| Compound | Symmetry | Functional | Remark | ΔEf [eV/atom] | lab value |
|---|---|---|---|---|---|
| GaSc₂In₂N₅ | R3m | GGA-PBE | - | -0.59 | - |
| Sc₂AlN₃ | P4/mmm | AM05 | doubtful: it includes the strain energy of another functional's geometry | -1.87 | - |
| Y₂TaNbO₈ | P2 | MACE-MPA-0 (machine-learned potential) | - | -3.35 | - |
| GaIn3As4 | R3m | GGA-PBE | - | -0.25 | - |
| ThPb | Pm3̄m | BLYP | - | -0.14 | - |
| PdAg₅Sn₂ | Pmm2 | DFT-LDA | doubtful: it includes the strain energy of another functional's geometry | -0.07 | - |
| TaMoCSi | R3m | GGA-PBEsol | - | -0.28 | - |
| Rb2SrSnBr6 | P21/c | PBE+D3(BJ) | doubtful: it includes the strain energy of another functional's geometry | -1.83 | - |
| γ-indium monoselenide | R3m | PET-OMAD-S+D3(BJ) (machine-learned potential) | - | -0.43 | formation enthalpy -118 kJ/mol, or -0.6115 eV/atom (rhombohedral, 298 K) |
| HgAsSe₃ | C2/m | vdW-DF-cx | doubtful | -0.05 | - |
| Mg2Co3Ni3C2 | P-4m2 | RPBE | - | -0.11 | - |
| CaPbHf₂O₆ | P4mm | MACE-MPA-0 (machine-learned potential) | - | -3.09 | - |
| La4FeSb9 | C2/m | GGA-PBE | - | -0.71 | - |
| Hf2Zr2TiO10 | R-3m | GGA-PBEsol | - | -3.35 | - |
| CuZnInSb₂ | Pmmm | GGA-PBE | - | 0.18 | - |
| TiNbAl₂ | Cmmm | WC | doubtful: it includes the strain energy of another functional's geometry | -0.37 | - |
| NbTiSi₂ | Pmmm | PET-OMat-S (machine-learned potential) | - | -0.44 | - |
| AlB₇N₈ | Imm2 | PET-OMat-S+D3(BJ) (machine-learned potential) | - | -1.07 | - |
| TiMoAl₄ | Amm2 | revTPSS | doubtful: it includes the strain energy of another functional's geometry | -0.30 | - |
| ZrTi₂Hf₂N₅ | R3m | LAK | doubtful: it includes the strain energy of another functional's geometry | -1.78 | - |
| WCrGe₂Si₂ | Amm2 | r2SCAN meta-GGA | - | 0.00 | - |
| Mn₃Co₆Ga₂Si | I4/mmm | GGA-PBEsol | - | -0.34 | - |
| Li₄In₃CoO₈ | C2/m | PBE+U | - | -1.95 | - |
| FeB-type zirconium monosilicide | - | PET-MAD-S 1.6 (machine-learned potential) | - | -1.00 | formation enthalpy -37 kcal/mol, or -0.802 eV/atom (FeB type, 298 K) |
| PbGeO₄ | I4₁md | MACE-MPA-0 (machine-learned potential) | - | -1.30 | - |
| LaScIr₄ | F4̄3m | GGA-PBEsol | - | -0.65 | - |
| AuNiPdSn | P3m1 | GGA-PBEsol | - | -0.07 | - |
| Zn2Sn2C3 | R3m | PET-OMat-S (machine-learned potential) | - | 0.85 | - |
| SnSiO4 | F-43m | GGA-PBE | - | -1.81 | - |
| BaMg₂PAs | P4mm | r2SCAN meta-GGA | - | -1.05 | - |
| HfTiO4 | Pc | WC | doubtful: it includes the strain energy of another functional's geometry | -3.36 | HfTiO4 (orthorhombic alpha-PbO2 type, disordered, Pbcn): formation enthalpy -2034 kJ/mol (powder, 298 K, oxide-melt solution calorimetry with tabulated oxide enthalpies) |
| CdZn₅S₃Se₃ | Cm | PET-OMat-S (machine-learned potential) | - | -0.71 | - |